Simulation summary

Task: estimate the HSEsol result for RbMgSb in P6₃/mmc, #194.
Answer: mean atomic volume 36.5 A^3/atom

Q: What does r²SCAN+U give for zinc metavanadate (ZnV₂O₆) in C222₁, #20?
A: The mean atomic volume is 24.1 A^3/atom.
In the lab, ZnV2O6 (C2) shows a volume of 11.07 Å³/atom (diffraction).